Q: What does WC give for Hg₂Cd₃S₄Se (No. 160)?
A: The volume is 26.2 Å³/atom.

As measured, SiO2 (P6422) has a volume of 13.23 Å³/atom (diffraction).
Task: estimate the rigid-ion Morse (force field) result for high quartz (silica).
Answer: volume 13.8 Å³/atom

Task: estimate the GFN1-xTB (tight binding) result for Al4P3As (Amm2).
Answer: volume 21.4 Å³/atom

Q: What does SevenNet-0 (machine-learned potential) give for HgZnSSe (No. 156) (-4.5% isotropic strain within the (0001) plane)?
A: The volume is 23.8 Å³/atom.

In experiments on V4GaS8 (F-43m), the volume is 17.34 Å³/atom (diffraction).
Task: estimate the SevenNet-0 (machine-learned potential) result for V₄GaS₈ (No. 216).
Answer: volume 17.8 Å³/atom

Q: What does EAM (force field) give for Fe4Co3Pd (Im-3m) (+1.5% uniaxial strain along [111])?
A: The volume is 11.9 Å³/atom.

Task: estimate the CHGNet 0.3.0 (machine-learned potential) result for Ga₅AlAs₆ (No. 8) (+1% isotropic strain within the (001) plane).
Answer: volume 23.9 Å³/atom

Q: What does Stillinger-Weber (force field) give for Cd₅HgS₂Se₄ (No. 156) (+2.4% isotropic strain within the (0001) plane)?
A: The volume is 27.6 Å³/atom.

Q: What does rSCAN give for GaAl₂PAs₂ (No. 156) (+1.5% isotropic strain within the (0001) plane)?
A: The volume is 22.6 Å³/atom.

Experimentally, GaN (P63mc) has a volume of 11.52 Å³/atom (diffraction).
Q: What does PBE give for B1 gallium nitride?
A: The volume is 9.8 Å³/atom.

Task: estimate the SevenNet-0+D3(BJ) (machine-learned potential) result for TaNbO₅ (No. 25) (ε_[001] = +0.5%, uniaxial) (remark: doubtful).
Answer: volume 12.7 Å³/atom

Task: estimate the PBEsol result for CdMnTe₂ (No. 8) (-0.75% isotropic strain within the (001) plane).
Answer: volume 31.5 Å³/atom

Q: What does PBE+U give for Fe₄SbB₃O₁₀ (No. 8)?
A: The volume is 11.6 Å³/atom.

Task: estimate the r²SCAN+D3(BJ) result for Hf₂Sn₂S₅Se₃ (No. 6).
Answer: volume 24.1 Å³/atom

Q: What does rev-vdW-DF2 give for bismuth manganite (No. 12)?
A: The volume is 14.3 Å³/atom.

Q: What does PET-OMat-S (machine-learned potential) give for Hf₂Zr₂C₃N (No. 166) (-1.2% isotropic strain within the (0001) plane)?
A: The volume is 12.4 Å³/atom.

Task: estimate the optB88-vdW result for W₂V₂Ge₃Si₅ (No. 6).
Answer: volume 14.3 Å³/atom

Task: estimate the PBE result for Sc₂YN₃ (No. 139).
Answer: volume 12.7 Å³/atom

Task: estimate the MACE-MPA-0 (machine-learned potential) result for SnGeSi₂Se₈ (No. 47).
Answer: volume 24.2 Å³/atom

Task: estimate the PBEsol result for Ba2SrSn3O9 (P4/mmm).
Answer: volume 13.8 Å³/atom

Task: estimate the PBE result for LiBaBi (No. 189) (ε_[0001] = -1%, uniaxial).
Answer: volume 34.3 Å³/atom

Task: estimate the PET-OMat-S (machine-learned potential) result for TiWCN (P3m1).
Answer: volume 10.3 Å³/atom

Task: estimate the PBEsol+D3 result for Al4Se3S (P3m1).
Answer: volume 23.3 Å³/atom

When unstrained KBe2BO3F2 (R-3c) is measured, the volume is 11.75 Å³/atom (291 K, diffraction).
Task: estimate the PET-OMat-S (machine-learned potential) result for KBe₂BO₃F₂ (No. 167) (ε_[0001] = +2.4%, uniaxial).
Answer: volume 12.7 Å³/atom